With GGA-PBE, we obtain for rhombohedral VTaCSi [R3m] (-2% uniaxial strain parallel to [0001]) a near-Fermi-level density of states (DOS, window half-width ≈ 0.2 eV) of 0.859 states/eV per atom, an average Fermi velocity of 3.612 10⁵ m/s, a strain energy per atom of 2.356 meV per atom and a uniaxial stress (tension positive) of -3.087 GPa. With GGA-PBE, we obtain for tetragonal Y$_{2}$Cr$_{2}$O$_{3}$S$_{3}$ [P$\bar{4}$m2] (in the unit cell of Y$_{2}$Ti$_{2}$O$_{3}$S$_{3}$) a near-Fermi-level density of states (DOS, window half-width ≈ 0.2 eV) of 0.338 states/eV per atom, a spin polarisation of the electronic states near the Fermi level of 93.46 % and a largest local magnetic moment (spin contribution) of 2.188 Bohr magnetons. With GGA-PBEsol, we obtain for NiW [P4/mmm] (+1.2% shear strain between [100] and [001]) a near-Fermi-level density of states (DOS, window half-width ≈ 0.2 eV) of 0.919 states/eV per atom, a strain energy per atom of 0.991 meV per atom and a stress in shear of 2.034 GPa. With rSCAN, we obtain for cubic HgI [Pm$\bar{3}$m] a near-Fermi-level density of states (DOS, window half-width ≈ 0.2 eV) of 0.331 states/eV per atom and an average Fermi velocity of 8.624 10⁵ m/s. With SCAN, we obtain for monoclinic Pt$_{4}$Zn$_{3}$Sn$_{3}$ [P2/m] a near-Fermi-level density of states (DOS, window half-width ≈ 0.2 eV) of 0.240 states/eV per atom. With WC, we obtain for monoclinic PtNi$_{3}$GeSi$_{3}$ [Pm] a near-Fermi-level density of states (DOS, window half-width ≈ 0.2 eV) of 0.307 states/eV per atom. Calculations on tetragonal In$_{2}$Fe$_{2}$CSe [P4mm] (under biaxial strain of +1.6% in the (001) plane, other dimensions fixed) with GGA-PBEsol yield a near-Fermi-level density of states (DOS, window half-width ≈ 0.2 eV) of 0.526 states/eV per atom, a strain energy per atom of 6.391 meV per atom and a mean biaxial stress (tension positive) of 3.696 GPa. Calculations on hexagonal InP [P$\bar{6}$m2] with AM05 yield a near-Fermi-level density of states (DOS, window half-width ≈ 0.2 eV) of 0.493 states/eV per atom and an average Fermi velocity of 8.466 10⁵ m/s. Calculations on hexagonal GaP [P$\bar{6}$m2] with PBE+D3(BJ) yield a near-Fermi-level density of states (DOS, window half-width ≈ 0.2 eV) of 0.412 states/eV per atom, an average Fermi velocity of 10.47 10⁵ m/s and an energy difference ΔE with respect to the zincblende phase of 449.3 meV per atom. With r²SCAN, we obtain for orthorhombic Ba$_{2}$ZnGeO$_{5}$ [Pmm2] a near-Fermi-level density of states (DOS, window half-width ≈ 0.2 eV) of 0.099 states/eV per atom. With DFT-LDA, we obtain for TiGeSi [Fdd2] (+1.2% shear strain between [100] and [001]) a near-Fermi-level density of states (DOS, window half-width ≈ 0.2 eV) of 0.353 states/eV per atom, a strain energy per atom of 0.729 meV per atom and a stress in shear of 1.368 GPa. Calculations on Co2GaAl [P4/mmm] (+1.6% biaxial strain in the (100) plane) with r²SCAN yield a near-Fermi-level density of states (DOS, window half-width ≈ 0.2 eV) of 0.500 states/eV per atom and an average Fermi velocity of 2.473 10⁵ m/s. Calculations on tetragonal InBeP [P4/nmm] with GGA-PBEsol yield a near-Fermi-level density of states (DOS, window half-width ≈ 0.2 eV) of 0.211 states/eV per atom. Calculations on InGa2N2As [P3m1] with GGA-PBEsol yield a near-Fermi-level density of states (DOS, window half-width ≈ 0.2 eV) of 0.119 states/eV per atom. Calculations on tetragonal CrTi$_{3}$ZrN$_{5}$ [I4mm] with DFT-LDA yield a near-Fermi-level density of states (DOS, window half-width ≈ 0.2 eV) of 0.371 states/eV per atom, a spin polarisation of the electronic states near the Fermi level of -9.97 % and a largest local magnetic moment (spin contribution) of 2.322 Bohr magnetons. Calculations on Ta3W4Ag [Pm] (+1% uniaxial strain along [010]) with PW91 yield a near-Fermi-level density of states (DOS, window half-width ≈ 0.2 eV) of 0.712 states/eV per atom. Calculations on rhombohedral Cr$_{3}$MnSi$_{4}$ [R3] (under biaxial strain of +1.6% in the (0001) plane, other dimensions fixed) with GGA-PBE yield a near-Fermi-level density of states (DOS, window half-width ≈ 0.2 eV) of 0.827 states/eV per atom and a spin polarisation of the electronic states near the Fermi level of 8.61 %. Calculations on tetragonal HfVO$_{4}$ [I$\bar{4}$m2] (initial structure: I$\bar{4}$m2) with revTPSS yield a near-Fermi-level density of states (DOS, window half-width ≈ 0.2 eV) of 0.543 states/eV per atom, a spin polarisation of the electronic states near the Fermi level of 99.60 % and a largest local magnetic moment (spin contribution) of 1.032 Bohr magnetons. Calculations on rhombohedral Ga$_{2}$PSb [R3m] with GGA-PBEsol yield a near-Fermi-level density of states (DOS, window half-width ≈ 0.2 eV) of 0.040 states/eV per atom. Calculations on rhombohedral Hf$_{3}$V$_{2}$N$_{5}$ [R$\bar{3}$m] ((0001) in-plane biaxial strain of +2%) with rev-vdW-DF2 yield a near-Fermi-level density of states (DOS, window half-width ≈ 0.2 eV) of 0.528 states/eV per atom. Calculations on MnAu2 [I4/mmm] (+3% biaxial strain in the (001) plane, other dimensions held) with AM05 yield a near-Fermi-level density of states (DOS, window half-width ≈ 0.2 eV) of 0.354 states/eV per atom, an average Fermi velocity of 7.512 10⁵ m/s, a spin polarisation of the electronic states near the Fermi level of -9.84 %, a largest local magnetic moment (spin contribution) of 3.840 Bohr magnetons, a strain energy per atom of 24.29 meV per atom and a mean biaxial stress (tension positive) of 7.687 GPa. Experiment gives unstrained MnAu2 (I4/mmm) an ordered moment of 3.6 μB (powder, for Mn, 0 K, neutron diffraction). With DFT-LDA, we obtain for TiIn [R-3m] a near-Fermi-level density of states (DOS, window half-width ≈ 0.2 eV) of 1.136 states/eV per atom and an average Fermi velocity of 2.597 10⁵ m/s. With GGA-PBEsol, we obtain for monoclinic Pt$_{3}$PdGe$_{2}$Si$_{2}$ [Pm] (+0.8% uniaxial strain parallel to [001]) a near-Fermi-level density of states (DOS, window half-width ≈ 0.2 eV) of 0.250 states/eV per atom, a strain energy per atom of 0.379 meV per atom and a uniaxial stress (tension positive) of 1.194 GPa. Calculations on NaCl-type HoAs ((110) in-plane biaxial strain of +3%) with revTPSS (remark: not the ground state; doubtful) yield a near-Fermi-level density of states (DOS, window half-width ≈ 0.2 eV) of 0.526 states/eV per atom and a spin polarisation of the electronic states near the Fermi level of -65.61 %.